First-principles data

* monoclinic bismuth niobate (C2/c), (001) biaxial strain, ε = -1%: r2SCAN meta-GGA V/N 13.0 A^3/atom [expt.: unstrained BiNbO4 (P-1): volume 13.55 Å³/atom (diffraction)]
* tetragonal MgRb2SiTe4 (I-42m): r2SCAN meta-GGA V/N 35.5 A^3/atom
* monoclinic Ga2In2AsP2Sb (P2), at a pressure of 2 GPa: PBEsol+D3 V/N 24.6 A^3/atom
* rhombohedral Ba4As2HBr (R-3m), (0001) biaxial strain, ε = +3%: SevenNet-0 (machine-learned potential) V/N 36.0 A^3/atom
* Si (C2/m), +2% uniaxial strain along [100]: SCC-DFTB (tight binding) V/N 21.5 A^3/atom [expt.: unstrained Si (Fd-3m): volume 20.02 Å³/atom (300 K, diffraction)]
* orthorhombic aluminum tetraoxycarbide (Cmc21): DFT-LDA V/N 12.2 A^3/atom [expt.: volume 12.46 Å³/atom (diffraction)]
* K2BaMgP2 (P-4m2): GGA-PBEsol V/N 31.6 A^3/atom
* BeZnAt4 (C2): PET-MAD-S 1.6+D3(BJ) (machine-learned potential) V/N 37.9 A^3/atom
* Sn2GeSi (C2), +1.2% uniaxial strain along [100]: PET-OMat-S (machine-learned potential) V/N 28.8 A^3/atom
* MgCd2HgS4 (Amm2): r2SCAN meta-GGA V/N 24.8 A^3/atom
* tetragonal ZnIr2V (P4/mmm), at a pressure of 2 GPa: AM05 V/N 13.4 A^3/atom
* Ba5MgS6 (C2/m): SevenNet-0 (machine-learned potential) V/N 31.0 A^3/atom